{"compound": "PbSn", "space_group": "I-4m2", "system": "at 2 GPa", "method": "r²SCAN", "density of states within about 0.2 eV of the Fermi energy [states/eV per atom]": 0.504, "mean magnitude of the group velocity on the Fermi surface [10⁵ m/s]": 12.68}
{"compound": "MgCdZn2O4", "space_group": "Amm2, No. 38", "system": "+1% axial strain in the [100] direction", "method": "PBE0@PBE", "calculated lowest direct band-gap energy E_dir [eV]": 2.978}
{"compound": "Zn5Ga", "space_group": "P-6m2, No. 187", "system": "-4.5% axial strain in the [1-100] direction", "method": "GGA-PBEsol", "remark": "doubtful: the k-mesh, or the interpolation on it, may be too coarse", "density of states within about 0.2 eV of the Fermi energy [states/eV per atom]": 0.248}
{"compound": "WC-type MoN", "space_group": "P-6m2", "method": "GGA-PBE", "volume per atom [A^3/atom]": 10.2, "experiment": "MoN (P63mc): volume 10.01 Å³/atom (diffraction)"}
{"compound": "Sn3SiO8", "space_group": "Cmmm, No. 65", "system": "biaxially strained by +3% in the (100) plane, cell otherwise fixed", "method": "GGA-PBE", "conduction-band effective mass [m_e]": 0.16}
{"compound": "Eu3Ni7BC", "space_group": "P63/mmc, No. 194", "method": "PBE+U", "lattice parameter along the a axis [Å]": 5.232, "unit-cell parameter c [Å]": 14.31}
{"compound": "ceria (CeO2)", "method": "PBE+D3(BJ)", "calculated band gap E_g [eV]": 1.91, "experiment": "band gap 3.23 eV (fluorite, diffuse reflectance)"}
{"compound": "Lu3TaO7", "space_group": "C2221, No. 20", "method": "r²SCAN+rVV10", "conduction-band effective mass [m_e]": 1.34}
{"compound": "GeHf2O6", "space_group": "C222, No. 21", "system": "+0.5% biaxial strain parallel to (100)", "method": "GGA-PBE", "first-shell Ge bond distance (max.) [Å]": 1.758, "ε_zz (z normal to the (100) plane) [%]": -0.685}
{"compound": "Cd3Bi2S2Cl8", "space_group": "C2/m, No. 12", "method": "LDA", "lowest ω_opt(Γ) (< 0 if imaginary) [cm^-1]": 22.23}
{"compound": "GeScBiTe4", "space_group": "F222", "method": "HSE", "calculated band gap E_g [eV]": 0.00}
{"compound": "HfSn3S2Se6", "space_group": "P3m1, No. 156", "system": "+1.6% biaxial strain parallel to (0001)", "method": "PBE+D3(BJ)", "remark": "doubtful", "direction-averaged hole mass m_h (harmonic mean) [m_e]": 0.538}